Calculated properties

hexagonal Cs3HBr2 (11-20) (space group P-6m2, hexagonal) (7.3 Å thick film) was studied in DFT (PBE), where its computed bandgap energy equals 2.22 eV.

A two-dimensional crystal of GeC (germanium carbide) was studied in hybrid DFT (HSE06), where its computed bandgap energy equals 2.84 eV.

The (0001) facet of quartz (silica) (space group P3_221, trigonal) (7.3 Å thick film) was studied in PBEsol+D3, where its computed bandgap energy equals 3.70 eV. Experiment gives bulk SiO2 (P3121) a band gap of 8.6 eV (XPS valence edge plus core-level electron energy loss onset).

Within DFT (PBE), rhombohedral Y2O3 (yttrium oxide) (space group R-3c, rhombohedral) is found to have a computed bandgap energy of 4.53 eV. When Y2O3 (Ia-3) is measured, the band gap is 5.6 eV (approximate value).